With HSE06 hybrid DFT, we obtain for Ba6Bi3S2 [I4/mmm] a N(E) within ~0.4 eV of E<sub>F</sub> of 0.322 states/eV per atom.

With AM05, we obtain for Pd<sub>3</sub>Te<sub>8</sub> [No. 148] (+2.4% axial strain along [0001] at fixed cross-section) a N(E) within ~0.4 eV of E<sub>F</sub> of 0.541 states/eV per atom.

Calculations on TiVNi<sub>2</sub>Si<sub>4</sub> [No. 123] (P4/mmm-ordered, unlike-pair fraction 33%) with DFT (PBEsol) yield a N(E) within ~0.4 eV of E<sub>F</sub> of 0.600 states/eV per atom, a spin polarization near the Fermi level of 10.25 % and a maximum atom-resolved spin moment of 0.634 μ_B.

With r2SCAN meta-GGA, we obtain for NbW<sub>2</sub>MoS<sub>8</sub> [No. 156] (uniaxial strain ε = -1.2% along [1-100]) a N(E) within ~0.4 eV of E<sub>F</sub> of 0.194 states/eV per atom.

Calculations on Pb<sub>3</sub>CGe<sub>2</sub> [No. 115] with r2SCAN-L yield a N(E) within ~0.4 eV of E<sub>F</sub> of 0.263 states/eV per atom.

Calculations on HfZrCu2Ga2 [P-6m2] (P-6m2 order with 50% unlike pairs) with HISS yield a N(E) within ~0.4 eV of E<sub>F</sub> of 0.453 states/eV per atom.

Calculations on NbWFe<sub>2</sub>Co<sub>8</sub> [No. 115] (ε<sub>biax</sub> = +1.5% in the (100) plane) with DFT (PBEsol) yield a N(E) within ~0.4 eV of E<sub>F</sub> of 1.312 states/eV per atom, a spin polarization near the Fermi level of -50.53 %, a maximum atom-resolved spin moment of 2.650 μ_B, a strain energy E<sub>s</sub> of 6.471 meV per atom and an average in-plane stress (σ<sub>xx</sub> + σ<sub>yy</sub>)/2 (tensile > 0) of 5.948 GPa.

With DFT (PBEsol), we obtain for trirutile WV<sub>2</sub>O<sub>6</sub> (uniaxial strain ε = -0.75% along [100]) a N(E) within ~0.4 eV of E<sub>F</sub> of 0.565 states/eV per atom, a spin polarization near the Fermi level of 45.62 %, a maximum atom-resolved spin moment of 1.270 μ_B, a strain energy E<sub>s</sub> of 0.253 meV per atom and a σ<sub>uniaxial</sub> (tensile > 0) of -1.072 GPa. Experimentally, unstrained WV2O6 (P42/mnm) has an ordered moment of 0.9 μB (for V, neutron powder diffraction).

With r2SCAN meta-GGA, we obtain for Nb<sub>2</sub>WSi<sub>3</sub>C<sub>6</sub> [No. 156] (uniaxial strain ε = -1% along [1-100]) a N(E) within ~0.4 eV of E<sub>F</sub> of 0.269 states/eV per atom, a strain energy E<sub>s</sub> of 1.185 meV per atom and a σ<sub>uniaxial</sub> (tensile > 0) of -3.167 GPa.

With TASK, we obtain for Ir<sub>3</sub>CuAl<sub>4</sub> [No. 139] (I4/mmm-ordered, unlike-pair fraction 50%) a N(E) within ~0.4 eV of E<sub>F</sub> of 0.219 states/eV per atom.

Calculations on ScNb<sub>2</sub>O<sub>6</sub> [No. 14] with r2SCAN meta-GGA yield a N(E) within ~0.4 eV of E<sub>F</sub> of 0.394 states/eV per atom.

With r2SCAN meta-GGA, we obtain for Fe5PtNi6 [Cmmm] a N(E) within ~0.4 eV of E<sub>F</sub> of 0.625 states/eV per atom, a spin polarization near the Fermi level of -54.17 % and a maximum atom-resolved spin moment of 3.013 μ_B.

With revTPSS, we obtain for β-Mn-type Mo<sub>3</sub>Al<sub>2</sub>C (uniaxial strain ε = +1.6% along [111]) a N(E) within ~0.4 eV of E<sub>F</sub> of 0.665 states/eV per atom.

With r2SCAN meta-GGA, we obtain for Ta<sub>4</sub>W<sub>3</sub>Ru [No. 69] a N(E) within ~0.4 eV of E<sub>F</sub> of 0.462 states/eV per atom and a ΔE relative to the Pmmm configuration of 0.536 meV per atom.

Calculations on Mn<sub>2</sub>Co<sub>3</sub>Zn [No. 164] with HLE17 yield a N(E) within ~0.4 eV of E<sub>F</sub> of 0.824 states/eV per atom, a spin polarization near the Fermi level of -64.09 % and a maximum atom-resolved spin moment of 3.730 μ_B.

Calculations on Fe2Co3Zn [P-3m1] with r2SCAN meta-GGA yield a N(E) within ~0.4 eV of E<sub>F</sub> of 0.537 states/eV per atom, a spin polarization near the Fermi level of -43.31 % and a maximum atom-resolved spin moment of 2.873 μ_B.